Simulation summary

compound  space group  case  theory  remark  result  lab value
CoCuSi₂  Pmc2₁  +2% biaxial strain in (001), no Poisson relaxation  DFT (r2SCAN)  -  calculated VBM–CBM gap 0.00 eV  -
HfTaTi₂Si₄  Pmmm  -  rev-vdW-DF2  -  E_f -0.43 eV/atom  -
L10 CoPt  P4/mmm  -  DFT-PBEsol  -  density of states N(E) averaged over approximately EF ± 0.2 eV 1.106 states/eV per atom; mean magnitude of the group velocity on the Fermi surface 3.952 10⁵ m/s; spin polarisation near the Fermi level -61.50 %; shear modulus (VRH average) 125.8 GPa; Hill-averaged Young's modulus 323.7 GPa; elastic modulus C11 486.0 GPa  CoPt (phase not stated): Young's modulus = 196.13 GPa (tempered after quenching, partly ordered)
CuGaCl₄  Cmmm  -  PBE+D3(BJ)  -  E_f -0.86 eV/atom  -
Hg₂BiCl  R3m  -  PET-OMat-S (machine-learned potential)  -  mean atomic volume 38.8 Å³ per atom  -
In₂GaAlO₆  P6̄m2  -  DFT-PBEsol  -  calculated Eg^dir 1.819 eV  -
Pd₃Zn₃Al₂  Pmm2  pressure: 6 GPa  DFT-PBE  -  cell length a 4.203 angstrom; lattice parameter b 5.575 angstrom; lattice constant c 4.825 angstrom; crystal density 8.363 g/cc; mean nearest-neighbour distance 2.640 angstrom; distance from palladium to the closest atom in its first coordination shell 2.637 angstrom  -
MnS₂  Pa3̄  FM spin arrangement  DFT-PBEsol  -  cell length a 5.435 angstrom; crystal density 4.925 g/cc; mean nearest-neighbour distance 2.259 angstrom  MnS2 (hauerite, Pa-3): density = 3.5 g/cm³ (specific gravity of mineral)
ZrSnS3Se  P3m1  -  vdW-DF  -  conduction-band effective mass 0.45 m₀  -
ZnSnN₂  R3m  -2% biaxial strain parallel to (0001)  r²SCAN+rVV10  -  mean atomic volume 13.2 Å³ per atom  -
CaMgCuS₃  P6̄2c  -  PET-MAD-S 1.6 (machine-learned potential)  -  mean atomic volume 20.9 Å³ per atom  -
NiAs-type MgTe  P63/mmc  -  GW (G0W0@LDA)  -  calculated VBM–CBM gap 1.44 eV  MgTe (phase not stated): band gap = 3.6 eV
Bi2Se3  -  sheet  HSE06@PBE  -  calculated VBM–CBM gap 1.70 eV  -
Pd3Pb2S2  R-3m  +1% uniaxial strain along [11-20]  DFT-PBE  -  mean atomic volume 21.7 Å³ per atom  -
ordered Ga₀.₅Al₀.₅N  P2/m  -  DFT (LDA)  doubtful: it includes the strain energy of another functional's geometry  E_f -0.95 eV/atom  -
hexagonal InGaO₃  -  under uniaxial strain of +3% in the [0001] direction  r²SCAN+rVV10  -  conduction-band effective mass 0.21 m₀  -
Ti₄MoN₅  C2/m  -  DFT (LDA)  -  density of states N(E) averaged over approximately EF ± 0.2 eV 0.377 states/eV per atom  -
CdSnF₆  R3̄  -  DFT-PBE  doubtful  harmonic average of the effective mass of holes over crystal directions 3.422 m₀  -
K₄SrSe₂I₂  P4/mmm  -  PET-OMat-S (machine-learned potential)  without LO-TO splitting  highest phonon wavenumber at q = 0 (without LO–TO splitting) 200 cm-1  -
SrPSe₃  P2₁/c  +0.75% biaxial strain parallel to (001)  WC  -  calculated VBM–CBM gap 2.17 eV  -
hexagonal GaN  -  +2% biaxial strain parallel to (0001)  DFT-PBE  -  mean atomic volume 12.1 Å³ per atom  unstrained GaN (P63mc): volume = 11.52 Å³/atom (diffraction)
ordered Ge₁.₅Si₁.₅N₄  Cc  +2.4% biaxial strain in (001), no Poisson relaxation  DFT-PBE  doubtful  harmonic average of the effective mass of holes over crystal directions 1.330 m₀  -
Mg₄Zn₃O₇  R3m  +0.5% biaxial strain parallel to (0001)  DFT-PBEsol  -  out-of-plane strain normal to (0001) -0.293 %  -
WCrO6  P21/m  +2% biaxial strain in the (001) plane  DFT (LDA)  -  harmonic average of the effective mass of holes over crystal directions 1.825 m₀  -
PbF₂  Fm3̄m  +3% biaxial strain parallel to (111)  GW (G0W0@PBE)  -  calculated VBM–CBM gap 6.18 eV  unstrained PbF2 (CaF2 type, Fm-3m): band gap = 5.0 eV (approximate)
ordered Cd₀.₅Zn₀.₅Te  P3m1  under uniaxial strain of +1.5% in the [112̄0] direction  DFT-PBEsol  -  E_strained − E_unstrained 0.960 meV atom⁻¹; uniaxial stress (tension positive) 0.704 GPa  -
ordered Hf₀.₄Zr₀.₆S₂  -  ultrathin sheet, biaxial strain ε∥ = -1.2%  DFT (r2SCAN)  without LO-TO splitting  highest phonon wavenumber at q = 0 (without LO–TO splitting) 351 cm-1  -
ordered WS₁.₅Se₀.₅  P3m1  -  GFN1-xTB (tight binding)  -  density of states N(E) averaged over approximately EF ± 0.2 eV 0.301 states/eV per atom  -
SrCaPI  Pmm2  -  r²SCAN+D3(BJ)-ATM  doubtful: it includes the strain energy of another functional's geometry  E_f -1.38 eV/atom  -
Ca₂H₃AsO₆  P6̄2m  -  r²SCAN+D3(BJ)-ATM  -  frequency of the lowest Γ-point optical mode (negative values denote imaginary frequencies) 59.93 cm-1; average electronic part of the relative permittivity 3.478; directionally averaged long-wavelength refractive index 1.865  -
TaMo₃CN  Cm  +0.75% biaxial strain parallel to (001)  DFT (r2SCAN)  -  maximum first-shell bond length around carbon 2.172 angstrom; out-of-plane strain normal to (001) -0.765 %  -
Nb₅MoN₆  Amm2  -  DFT (LDA)  -  density of states N(E) averaged over approximately EF ± 0.4 eV 0.231 states/eV per atom  -